Cu5(NH3)4(CN)6 (P21/c): theory against experiment

Volume. Calculations give 10.4 Å³/atom with r²SCAN+rVV10. In the lab it is 11.46 Å³/atom (295 K, diffraction).